## PbI2 (space group Pnma)
r2SCAN+rVV10 results
remark: without LO-TO splitting
highest zone-center phonon: 119 cm⁻¹
measured: PbI2 (P-3m1): highest zone-centre phonon 93.97 cm⁻¹ (film, Raman spectroscopy)

## Sm3(BO3)S3 (space group P-1)
r2SCAN+rVV10 results
formation energy: -2.9 eV per atom

## Ca2SiS4 (space group Pnma), window: 120 400
DFT (PBEsol) results
strongest Raman line between 120 and 400 cm⁻¹: 388 cm⁻¹
scattering efficiency of the strongest Raman line between 120 and 400 cm⁻¹: 322.3 10⁻⁹ per cm and steradian
scattering efficiency of all the Raman lines between 120 and 400 cm⁻¹, longitudinal ones aside: 726.4 10⁻⁹ per cm and steradian
share of the strongest Raman line between 120 and 400 cm⁻¹ in the spectrum's area: 39 %
highest vibration at Γ, without the longitudinal shift: 532 cm⁻¹

## YSi2 (space group P6/mmm)
r2SCAN meta-GGA results
formation energy: -0.5 eV per atom

## Lu2Hf2TaAg3 (space group P4/mmm)
r2SCAN meta-GGA results
magnetic moment: 0.0 μB per atom

## ZrVO3(PO4) (space group P-1)
r2SCAN meta-GGA results
magnetic moment: 0.0 μB per atom

## HgAsO3 (space group P-31m)
DD-r2SCANH with spin-orbit coupling results
excess of the least direct gap over the band gap by DD-r2SCANH: 0.33 eV

## PtBr2F2 (space group Cmmm)
r2SCAN+rVV10 with independent particles and HSE06's gap, where absorption reaches 1 per μm results
remark: by direct transitions alone, 0.81 eV above the indirect gap
photon energy at which absorption reaches 1 per μm: 2.27 eV